MACE-MPA-0 (machine-learned potential) gives CHf₃MoN₃ (Pm3̄m) a formation energy per atom of -1.24 eV per atom.
r²SCAN+SOC gives C₂Ta₂Ti (Immm) a formation energy per atom of -0.77 eV per atom.
BEEF-vdW predicts that CuGe₂Mg₄Pt (P6̄m2) has a formation energy per atom of -0.26 eV per atom.
MACE-MPA-0 (machine-learned potential) predicts that Mg₂O₃Zn (Immm) has a formation energy per atom of -2.37 eV per atom.
DFT-HSE06 gives Ba₃La (Cmmm) a formation energy per atom of 0.13 eV per atom.
DFT-PBEsol predicts that LiSnBi (R-3m) has a formation energy per atom of -0.19 eV per atom.
DFT-r2SCAN gives La5LuBi2O6 (Cm) a formation energy per atom of -2.98 eV per atom.
DFT (LDA) predicts that NRuW₂ (P6̄m2) has a formation energy per atom of -0.29 eV per atom.
PET-OMAD-S+D3(BJ) (machine-learned potential) gives Ge₃N₈Si₂Sn (Pm) a formation energy per atom of -0.51 eV per atom.
PET-OMAD-S (machine-learned potential) predicts that LiAlGe (F-43m) has a formation energy per atom of -0.30 eV per atom.
mBEEF gives AgAlCdMnO₄ (I4̄) a formation energy per atom of -1.84 eV per atom.
As measured, MgPt3 (Pm-3m) has a formation enthalpy of -178 kJ/mol (powder, 298 K, solution calorimetry in tin). DFT-PBEsol predicts that Cu3Au-type MgPt₃ has a formation energy per atom of -0.57 eV per atom.
DFT-HSE06 predicts that Ge₄PtS₂Se₃ (R3m) has a formation energy per atom of -0.07 eV per atom.
DFT-HSE06 predicts that Ag₃Ga₂ (P3̄m1) has a formation energy per atom of 0.03 eV per atom.
PET-OMat-S (machine-learned potential) predicts that Mg2Cd2Sn2Se5S (Cm) has a formation energy per atom of -0.70 eV per atom.
DFT (LDA) gives costibite CoSSb (remark: doubtful: it includes the strain energy of another functional's geometry) a formation energy per atom of -0.53 eV per atom.